Simulation summary

MoW2C2Si (Amm2), +4.5% shear strain between [001] and [010] by PET-MAD-S 1.6 (machine-learned potential) → energy relative to the unstrained structure 2.782 meV atom⁻¹, shear component of the stress tensor 1.854 GPa
Ga4C (P-43m) by DFT (r2SCAN) → average volume per atom 15.9 Å³ per atom
FeNi (Pmmn), +2% biaxial strain in the (001) plane by DFT (r2SCAN) → electronic DOS in a window of about ±0.2 eV centered on the Fermi energy 0.785 states/eV per atom, average Fermi velocity 3.236 10⁵ m/s, electron spin polarization in an energy window around EF -65.52 %, maximum local spin moment 2.874 μB; vs experiment: unstrained Fe0.5Ni0.5 (alloy, Fm-3m): ordered moment = 2.54 μB (single crystal, for Fe, 300 K, disordered, neutron scattering)
ordered Mg0.5Zn0.5SiN2 (P21), -4.5% uniaxial strain along [001] by DFT (PBE) (remark: doubtful) → hole effective mass (harmonic mean over directions) 1.447 m_e
AlFeLa2O6 (P4/mmm) by WC (remark: doubtful) → magnetic moment 0.25 μB per atom
ordered Ga0.75Al0.25N (Pm), +2.4% uniaxial strain along [010], other dimensions held by HSE06@PBE → calculated lowest direct band-gap energy E_dir 3.515 eV; vs experiment: Ga0.75Al0.25N (alloy, P63mc): band gap = 3.95 eV (film, 106 nm, 300 K, spectroscopic ellipsometry)
ZrSiC2 (P3m1) by DFT (PBE) → c33 347.9 GPa, c44 4.43 GPa, ν (Hill average) 0.397
Zr2SSeTe2 (P3m1), -2% uniaxial strain along [1-100] by PBE+D3(BJ) → mean lateral strain ε_lat 0.745 %
Cu3S2Se (P3m1), at 3 GPa by PET-OMat-S (machine-learned potential) → incompressibility 93 GPa
SbTaO4 (Cmmm) by SevenNet-l3i5 (machine-learned potential) → incompressibility 149 GPa
ordered Sr0.5Ca0.5O (R-3m), -1.2% uniaxial strain along [0001] by DFT (LDA) (remark: doubtful: the differences between the cells may be largely numerical noise or rounding) → hole effective mass (harmonic mean over directions) 0.809 m_e
Pb2ZrTiO6 (Imm2) by GW (G0W0 from PBE) → calculated lowest direct band-gap energy E_dir 4.220 eV
PtNi2Fe (Pmmm) by DFT (PBE) (remark: doubtful: it includes the strain energy of another functional's geometry) → formation enthalpy -0.08 eV atom⁻¹
WPbSe4 (P2/m) by DFT (LDA) → formation enthalpy -0.24 eV atom⁻¹
MnLaSi2 (Cmcm), +2% biaxial strain in the (010) plane, other dimensions held by MACE-MPA-0 (machine-learned potential) → energy relative to the unstrained structure 8.953 meV atom⁻¹, mean in-plane stress σ∥ (positive = tensile) 3.569 GPa
HfGeO4 (P321), at 0.5 GPa by DFT (PBEsol) → average volume per atom 21.0 Å³ per atom; vs experiment: HfGeO4 (I41/a) at ambient pressure: volume = 10.34 Å³/atom (diffraction)
PbGe7 (P3m1) by MACE-MPA-0 (machine-learned potential) → Voigt–Reuss–Hill shear modulus 29.16 GPa, VRH Young's modulus 75.46 GPa, c11 102.6 GPa, c12 42.41 GPa, c13 36.47 GPa, c33 113.8 GPa
InGaP2 (P3m1), P3m1 order with 12% unlike pairs by DFT (r2SCAN) (remark: doubtful: it includes the strain energy of another functional's geometry) → total energy minus that of the P3m1 configuration in which 25% of pairs are unlike -0.503 meV atom⁻¹
ordered Ge0.5Si2.5N4 (R-3m), at 12 GPa by HSE06@PBE → calculated lowest direct band-gap energy E_dir 3.902 eV
FeNaO2 (P41212), started as P41212 by optB86b-vdW (remark: not the ground state) → magnetic moment 1.24 μB per atom; vs experiment: FeNaO2 (R-3m): saturation moment per atom = 1.25 μB (in a saturating field, pulsed-field magnetization to 25 T)
MoTaS3Se (P3m1), +1% biaxial strain in the (0001) plane by rSCAN → electronic DOS in a window of about ±0.2 eV centered on the Fermi energy 0.427 states/eV per atom
In2NTe (R-3m) by DFT (PBEsol) → electronic DOS in a window of about ±0.2 eV centered on the Fermi energy 0.396 states/eV per atom, average Fermi velocity 6.945 10⁵ m/s
Hf3SnO8 (P4/mmm) by DFT (PBE) → ρ_calc 9.761 g cm⁻³, average distance from each atom to its closest neighbor 2.209 Å, cell parameter a 3.610 Å, lattice constant c 10.21 Å, avg. NN distance at the Sn site (8 neighbors) 2.216 Å
NaAgO (I4/mmm) by DFT (r2SCAN) → calculated Eg 1.57 eV